DFT results

| crystal | symmetry | theory | result | measured |
|---|---|---|---|---|
| CrTiO5 | Cc | DFT (r2SCAN) | bulk modulus B 44 GPa | - |
| monoclinic Na5AlO4 | P2_1/m, #11 | DFT (r2SCAN) | cell volume per atom 12 Å³/atom | Na5AlO4 (Pbca): volume 13.29 Å³/atom (diffraction) |
| cubic BaPd4Ge12 | Im-3, #204 | DFT (r2SCAN) | bulk modulus B 95 GPa | - |
| tetragonal Mg3Al2P4 | P-42m, #111 | DFT (r2SCAN) | G 44 GPa; elastic modulus (E) 109 GPa | - |